Simulation summary

The point defect In_{Pb} in massicot (PbO) (substituted fraction x = 1/16) was studied in rVV10, where its net spin magnetization integrated over the cell equals 1 μ_B and its maximum local spin moment equals 0.089 μ_B.
The point defect In_{Zr} in ZrBaO3 (Cmmm, no. 65) (25% In doping, +0.8% biaxial strain in the (110) plane) was studied in PBE, where its calculated largest spacing between adjacent energy levels near the Fermi level equals 3.830 eV and its calculated HOMO-LUMO gap equals 0.000 eV. Measurements on ZrBaO3 (Pm-3m) find an optical gap of 4.76 eV (assuming an indirect gap, at an unstated temperature, from a Tauc plot of transmission, on a single crystal).
The neutral point defect Va_{P} in Sr2BaP2O8 (R-3m, no. 166) (supercell size: 26 atoms, reference: pure elements) was studied in PET-OMat-S (machine-learned potential), where its energy of formation equals 12.87 eV.
Within SevenNet-l3i5+D3(BJ) (machine-learned potential), GaInPAs (Pmn2_1, no. 31) is found to have a ΔE_f of -0.27 eV atom⁻¹.
Within PBEsol, Si3C2Ge (P21) is found to have a ΔE_f of 0.13 eV atom⁻¹.
Within PBEsol, the point defect In_{Si} (next to 4 Co, 2 Pt and 2 Si) in PtCoSi2 (Pmc2_1, no. 26) (12.5% In substitution) is found to have an electronic density of states near the Fermi level (within about 0.4 eV) of 0.341 states/eV per atom.
A sheet of BiSb3Se2Te4 (Cm) (1 layer) was studied in LDA (remark: doubtful), where its harmonic average of the effective mass of holes over crystal directions equals 0.221 m_e.
CoSbS (P2_13, no. 198) was studied in PBE, where its cell volume per atom equals 16.6 Å^3/atom. In the lab, CoSbS (Pmn21) shows a volume of 17.15 Å³/atom (diffraction).
Within PBE, a two-dimensional (2D) nanosheet of WNbS4 (Cm, no. 8) (thickness of 2 layers) is found to have an electronic density of states near the Fermi level (within about 0.2 eV) of 0.481 states/eV per atom.
The (010) surface of GeSiO4 (P21/c) (6.5 Å film) was studied in HSE06@PBE, where its calculated band gap equals 4.85 eV.
Within HSEsol, the (100) surface of Al5P3As2 (Imm2) (5.9 Å film) is found to have an ionization potential (IP) of 5.96 eV.
The neutral point defect Te_{Mo} in VMoS2Te2 (P3m1, no. 156) (supercell size: 24 atoms) was studied in PBE+D3(BJ), where its electronic density of states near the Fermi level (within about 0.4 eV) equals 0.493 states/eV per atom, its degree of spin polarisation around E_F equals -16.46 %, its net spin magnetization integrated over the cell equals 2.841 μ_B and its maximum local spin moment equals 0.644 μ_B.